Computed values

baddeleyite-type TiO2 (P21/c) by DFT-r2SCAN => bulk modulus B0 186 GPa [measured: bulk modulus = 290 GPa (powder, high-pressure X-ray diffraction)]
Be2CO4 (R-3, rhombohedral) by DFT-r2SCAN => crystallographic density Dx 3.00 g/cm^3, energy relative to the most stable decomposition products 147 meV atom⁻¹, E_coh 5.95 eV/atom
Li2Zn3SnS6 (102) (P-421m, tetragonal) by DFT-r2SCAN => surface energy per unit area 0.51 J m-2
SrMg2As2 (Pnma) by a search for surface states (r²SCAN) (remark: may differ on a face or cut of like energy) => surface band gap (semilocal DFT) 1.70 eV
Hf3GeSi5 (021) (Cmcm, orthorhombic) by DFT-PBEsol => work function φ 4.77 eV
Ru2AlAs (P21, monoclinic) by DFT-HSE06 => calculated bandgap energy 0.55 eV
La3InHf5Se3S10 (Fmm2) by DFT-r2SCAN => bulk modulus B0 50 GPa
CuMg12Ni4ScO18 (001) (P4/nmm, tetragonal), on: cation by r²SCAN+U => CO adsorption energy (ΔE_ads) at a cationic metal or metalloid center -1.28 eV, H2O adsorption energy (ΔE_ads) at a cationic metal or metalloid center -0.74 eV, E_ads(CO) − E_ads(H2O) on a metal or metalloid ion -0.54 eV
Al4HfS8 (P2/m, monoclinic) by DD-r²SCANH with spin-orbit coupling => calculated bandgap energy 1.86 eV
Rh2O3(II)-type Fe2O3 by r²SCAN+U => maximum magnetic moment on an individual atom 3.90 μ_B, magnetic polarization J 0.00 T, magnetic energy difference ΔE = E_other − EFM (lowest-energy other order) -215 meV per magnetic atom [measured: Fe2O3 (α, corundum, R-3c): ordered moment = 5 μB (for Fe, approximate, neutron diffraction); Fe2O3 (γ (spinel), Fd-3m): saturation magnetisation = 0.52 T]
Ga4AsP3 (P-43m), (100) surface by DFT-r2SCAN (remark: on (100), next to Ga) => r2SCAN dissociative adsorption energy of H2 (adjacent fragments) -0.81 eV
Sc2ZrB4Bi2 (P-3m1) by DFT-r2SCAN => net spin moment 0.00 μB/atom
Ca4PdO6 (R-3c, rhombohedral) by DFT-r2SCAN => volume 12.6 Å3/atom
Ba7AgNb16O48 (Pm, monoclinic) by r²SCANh (remark: the magnetic order is undecided) => maximum magnetic moment on an individual atom 0.48 μ_B, magnetic polarization J 0.01 T
NaSrTeF (P4/nmm) by r²SCAN+rVV10 => energy relative to the most stable decomposition products 53 meV atom⁻¹
Sn(CN2)2 (Pbcn, orthorhombic) by DFT-HSE06 => calculated minimum direct energy gap 3.75 eV, calculated band gap in the presence of spin-orbit coupling 3.75 eV
MgSiB2 (P42/mmc, tetragonal) by DFT-r2SCAN => E_form 0.15 eV/atom
Tc3Co (P63/mmc), (0001) surface, no spin by DFT-r2SCAN => surface energy per unit area 2.75 J m-2
Y8O7(O2)5 (P-1, triclinic) by DFT-HSE06 => calculated minimum direct energy gap 5.45 eV
PdCd15Ge8Si8P32 (102) (I-4, tetragonal) by DFT-r2SCAN => surface energy per unit area 0.79 J m-2
tetragonal tungsten bronze Ba3Nb5O15 by DFT-r2SCAN => modulus of rigidity (G) 99 GPa, Young's modulus 249 GPa
Li4Ho3ScTe8 (R-3m) by r²SCAN+rVV10 => bulk modulus B0 39 GPa
NaCuI2 (P3m1), (11-20) surface by the study of adsorption in HSE06+D4 (starting from r²SCAN's structures) => adsorption energy E_ads of CO calculated using HSE06 with the D4 dispersion correction -0.58 eV
Pt5Cd2AlSi7 (R3m, rhombohedral), neutral missing cadmium atom, cadmium chemical potential at its upper limit by DFT-r2SCAN => defect formation enthalpy ΔHf 1.04 eV
Ge2Te5 (R-3m, rhombohedral) by r²SCAN+rVV10 => modulus of rigidity (G) 33 GPa, Young's modulus 83 GPa
Rh4SnBi4Sb3 (P1), (11-1) surface by r²SCAN+rVV10 => surface energy per unit area 1.11 J m-2
GaZrCl (P4/nmm, tetragonal) by DFT-r2SCAN => modulus of rigidity (G) 29 GPa, Young's modulus 70 GPa
Hf2WSi2 (P4/mbm, tetragonal) by DFT-r2SCAN => volume 16.5 Å3/atom
YNiSi (Pnma, orthorhombic) by DFT-r2SCAN => volume 17.0 Å3/atom
Cs2Zr27Bi18N18 (P-6m2) by DFT-r2SCAN => modulus of rigidity (G) 19 GPa, Young's modulus 49 GPa
Ni3InSnS2 (0001) (R-3m, rhombohedral) by RPBE => E_ads of CO (RPBE) -0.31 eV
Ba8Sr7Eu(O2)16 (P1) by DFT-r2SCAN (remark: the magnetic order is undecided) => net spin moment 0.15 μB/atom